DFT results

GW (G0W0 from HSE06) run on SbSe11Cl6 (P1), close pair (remark: doubtful: the cells may differ in a second way, such as a distortion that only some of them made, so their differences needn't come from the stated change) finished: computed widest band gap in the vicinity of the Fermi level = 1.339 eV, computed highest occupied to lowest unoccupied eigenvalue gap = 1.339 eV
HSE06 run on MoOCl3 (C2), V_{O}⁰, supercell of 30 atoms (remark: doubtful) finished: computed widest band gap in the vicinity of the Fermi level = 1.249 eV
HSE06 run on PtS (P4_2/m), Co_{Pt} (site 3 of 3), dopant: Co, 6.25% finished: computed widest band gap in the vicinity of the Fermi level = 1.161 eV, computed highest occupied to lowest unoccupied eigenvalue gap = 1.161 eV, total magnetization of the cell = 1 μB, highest spin moment of any atom = 1.101 μB [expt.: PtS (tetragonal, B17, P42/mmc): band gap 0.64 eV (polycrystal, thermal gap, p-type)]
GW (G0W0 from PBEsol) run on wurtzite ZnSe (P63mc) finished: computed widest band gap in the vicinity of the Fermi level = 2.222 eV, computed highest occupied to lowest unoccupied eigenvalue gap = 2.222 eV [expt.: band gap 2.87 eV (single crystal, 15 K, optical transmission)]
r2SCAN run on ordered Mg0.75Cd0.25O (Pmn2_1), Hg_{Cd}, substitution level 1/4 finished: computed widest band gap in the vicinity of the Fermi level = 2.299 eV, computed highest occupied to lowest unoccupied eigenvalue gap = 2.299 eV
HSE06 run on ordered In0.625Ga0.375As (Pmm2), P_{As} (site 1 of 6), substitution level 1/16 finished: computed widest band gap in the vicinity of the Fermi level = 0.630 eV, computed highest occupied to lowest unoccupied eigenvalue gap = 0.630 eV
GFN1-xTB (tight binding) run on Si4C (C2), As_{C}, substitution level 1/8 finished: computed widest band gap in the vicinity of the Fermi level = 0.800 eV, computed highest occupied to lowest unoccupied eigenvalue gap = 0.000 eV [expt.: Si0.8C0.2 (alloy, amorphous): band gap 2.0 eV (film, plasma-deposited from SiH4 and C2H4)]
PBEsol run on Ga3Al3PAs5 (P1), V_{Al}⁰ (site 1 of 3), supercell of 24 atoms finished: computed widest band gap in the vicinity of the Fermi level = 0.850 eV, computed highest occupied to lowest unoccupied eigenvalue gap = 0.000 eV
RS-DDH run on alpha-TeO2 (P4_12_12), Cr_{Te}, substitution level 1/8 finished: computed widest band gap in the vicinity of the Fermi level = 3.148 eV, total magnetization of the cell = 2 μB, highest spin moment of any atom = 1.588 μB [expt.: undoped TeO2 (P41212): optical gap 3.5 eV]
r2SCAN run on ScZrTaO6 (P42nm), neutral Zr-on-Ta antisite, 36-atom cell finished: computed widest band gap in the vicinity of the Fermi level = 3.981 eV, computed highest occupied to lowest unoccupied eigenvalue gap = 0.000 eV
HSE06 run on Ca2BiTaO6 (R-3) finished: computed widest band gap in the vicinity of the Fermi level = 3.454 eV, computed highest occupied to lowest unoccupied eigenvalue gap = 3.454 eV
Hartree-Fock run on Sr4Hf3TiO12 (P-1), As_{O} (site 5 of 6), substitution level 1/24 (remark: doubtful) finished: computed widest band gap in the vicinity of the Fermi level = 8.997 eV
HSE06 run on Ba2Cd2Sb3 (C2/m) finished: computed widest band gap in the vicinity of the Fermi level = 0.514 eV, computed highest occupied to lowest unoccupied eigenvalue gap = 0.514 eV
GW (G0W0 from r2SCAN) run on GaAl2P3 (P6_3mc), Sb_{P} (next to 4 Al), substitution level 1/18 finished: computed widest band gap in the vicinity of the Fermi level = 2.176 eV, computed highest occupied to lowest unoccupied eigenvalue gap = 2.176 eV
HSE12s run on zinc-blende ZnS (F-43m), Ge substituting for Zn, 1 in 16 finished: computed widest band gap in the vicinity of the Fermi level = 2.243 eV, computed highest occupied to lowest unoccupied eigenvalue gap = 2.243 eV [expt.: undoped ZnS (cubic, F-43m): band gap 3.8 eV (single crystal)]
HSE06 run on Cd2Hg3STe4 (Cm) finished: computed widest band gap in the vicinity of the Fermi level = 0.222 eV, computed highest occupied to lowest unoccupied eigenvalue gap = 0.222 eV
PBEsol run on perovskite SrHfS3 (Pnma), K substituting for Sr, 1 in 8 finished: computed widest band gap in the vicinity of the Fermi level = 1.346 eV, computed highest occupied to lowest unoccupied eigenvalue gap = 0.000 eV
HSE06 run on M'-type GdTaO4, Ti_{Ta}, dopant: Ti, 12.5% finished: computed widest band gap in the vicinity of the Fermi level = 4.584 eV, computed highest occupied to lowest unoccupied eigenvalue gap = 0.364 eV, total magnetization of the cell = 55 μB, highest spin moment of any atom = 6.936 μB
HSE06 run on beta-ZrMo2O8, Sc_{Zr}, substitution level 1/4 finished: computed widest band gap in the vicinity of the Fermi level = 3.936 eV, computed highest occupied to lowest unoccupied eigenvalue gap = 0.109 eV, total magnetization of the cell = 1 μB, highest spin moment of any atom = 0.271 μB
HSE06 run on BaLaAgS3 (C2/m) finished: computed widest band gap in the vicinity of the Fermi level = 2.084 eV, computed highest occupied to lowest unoccupied eigenvalue gap = 2.084 eV
HSEsol run on ordered Sn0.75Ge0.25O2 (Immm) finished: computed widest band gap in the vicinity of the Fermi level = 2.715 eV, computed highest occupied to lowest unoccupied eigenvalue gap = 2.715 eV
N12 run on Cs2CaSe2 (C2/c), O_{i}⁰, supercell of 30 atoms finished: computed widest band gap in the vicinity of the Fermi level = 2.126 eV, computed highest occupied to lowest unoccupied eigenvalue gap = 2.126 eV
RS-DDH run on FeSi2 (Cmce), Mn substituting for Fe (site 1 of 2), 1 in 8 (remark: doubtful) finished: computed widest band gap in the vicinity of the Fermi level = 0.695 eV [expt.: undoped FeSi2 (Cmce): band gap 0.88 eV (thermal gap, extrapolated to 0 K, intrinsic resistivity)]
PBEsol run on ordered Si0.5Ge0.5 (Cm) finished: computed widest band gap in the vicinity of the Fermi level = 0.396 eV, computed highest occupied to lowest unoccupied eigenvalue gap = 0.396 eV [expt.: Si0.5Ge0.5 (alloy, amorphous): optical gap 1.43 eV (film, hydrogenated a-Si,Ge:H, about 50 at.% Ge, magnetron sputtered, Tauc plot)]
HISS run on GaAlBN3 (Cmc21), neutral Al-on-B antisite, 24-atom cell finished: computed widest band gap in the vicinity of the Fermi level = 5.952 eV, computed highest occupied to lowest unoccupied eigenvalue gap = 5.952 eV
r2SCAN run on MgZn5S5Te (P3m1), I_{S} (site 5 of 5), substitution level 1/15 finished: computed widest band gap in the vicinity of the Fermi level = 0.576 eV, computed highest occupied to lowest unoccupied eigenvalue gap = 0.000 eV
HSE06 run on In2Al5P4Sb3 (Cm), Sn_{In} (next to 4 P), dopant: Sn, 16.7% finished: computed widest band gap in the vicinity of the Fermi level = 0.613 eV, computed highest occupied to lowest unoccupied eigenvalue gap = 0.000 eV
HSE06 run on bixbyite In2O3, Pb_{In} (site 1 of 2), substitution level 1/16 finished: computed widest band gap in the vicinity of the Fermi level = 1.890 eV, computed highest occupied to lowest unoccupied eigenvalue gap = 0.000 eV [expt.: undoped In2O3 (cubic, Ia-3): band gap 2.8 eV]
r2SCAN+rVV10 run on AlAsSe3 (C2/m) finished: computed widest band gap in the vicinity of the Fermi level = 1.027 eV, computed highest occupied to lowest unoccupied eigenvalue gap = 1.027 eV
RS-DDH run on Sc4InAlN6 (P2/m) finished: computed widest band gap in the vicinity of the Fermi level = 1.791 eV, computed highest occupied to lowest unoccupied eigenvalue gap = 1.791 eV
HSE06 run on CuAu-type CuInS2, O_{S}, substitution level 1/16 finished: computed widest band gap in the vicinity of the Fermi level = 1.026 eV, computed highest occupied to lowest unoccupied eigenvalue gap = 1.026 eV [expt.: undoped CuInS2 (chalcopyrite, I-42d): band gap 1.5 eV (298 K)]
DSH run on Ti3SnO8 (P2), S substituting for O (site 2 of 4), 1 in 16 finished: computed widest band gap in the vicinity of the Fermi level = 3.309 eV, computed highest occupied to lowest unoccupied eigenvalue gap = 3.309 eV